Measurements on Li2GeF6 (P321) find a = 8.41, c = 4.62 Å (diffraction). r2SCAN gives lithium hexafluorogermanate (Li2GeF6) (P321) a lattice constant a of 8.370 Å, a lattice constant c of 4.568 Å, a density of 3.604 g/cm³ and a mean distance to the nearest neighbour of 1.837 Å.
PBEsol+D3(BJ) predicts that KNaCdSnS4 (C2) (remark: doubtful: it includes the strain energy of another functional's geometry) has an energy relative to the I-4 order with 100% unlike pairs of 43.02 meV/atom.
HSE06 gives the iron aluminum indium silicide Fe3AlInSi3 (P-1) (+1% (001) biaxial strain) a volume of 12.8 Å³/atom.
MACE-MPA-0 (machine-learned potential) predicts that Au3TaTe4 (P-42m) (+2% biaxial strain in the (001) plane, other dimensions held) (remark: doubtful: it relaxed to a cell whose proportions differ from the given one's by over 8%) has an energy relative to the unstrained cell of 3.435 meV/atom and a mean in-plane stress, positive in tension of 0.849 GPa.
HSE06 gives Cs2BaPb2Te4 (C2/m) (+1.2% shear strain between [001] and [010]) a calculated band gap of 1.39 eV.
As measured, Na2Ba2UO2S4 (P-1) has a volume of 22.92 Å³/atom (100 K, diffraction). PBEsol gives Na2Ba2UO2S4 (P-1) a volume of 22.7 Å³/atom.
DD-r²SCANH gives RbKC2O2 (Cmcm) (-1.5% [010] uniaxial strain) a calculated band gap of 5.20 eV.
r2SCAN gives La2Ir4GeSi3 (P-4m2) (biaxially strained by -3.6% in the (001) plane, cell otherwise fixed) (remark: doubtful) a density of states within about 0.2 eV of the Fermi level of 0.512 states/eV per atom.
vdW-DF predicts that the lanthanum gold oxide LaAu3O4 (Pm-3n) has a calculated band gap of 0.00 eV.
r2SCAN gives intermetallic FeIr4Zn2Sn (P4/mmm) an energy of formation of -0.21 eV/atom.
optB88-vdW predicts that the rubidium bismuth hydride RbBiH6 (Pmmm) (P = 2.5 GPa) has a volume of 15.1 Å³/atom.
MACE-MPA-0 (machine-learned potential) gives intermetallic Fe5RhPt2 (P3m1) a bulk modulus of 158 GPa.
r2SCAN predicts that the magnesium cobalt aluminum silicide Mg4Co8Al3Si (Pm-3m) (cell parameters taken from Mg4Rh8Al3Si) (remark: doubtful) has a density of states within about 0.4 eV of the Fermi level of 0.596 states/eV per atom.
LDA gives the potassium copper carbide KCuC2 (P4/mmm) a hole mass (harmonic mean over directions) of 1.109 m_e.
r2SCAN predicts that Ba2As2O7 (C2/m) has a volume of 18.4 Å³/atom.
HSE06 gives Ga3Al2P4Sb (Imm2) (+1.5% (001) biaxial strain) a lattice constant a of 4.020 Å, a lattice constant b of 4.023 Å, a lattice constant c of 27.63 Å, a density of 3.782 g/cm³, a mean distance to the nearest neighbour of 2.420 Å and a shortest distance from Ga to its first shell of neighbours of 2.403 Å.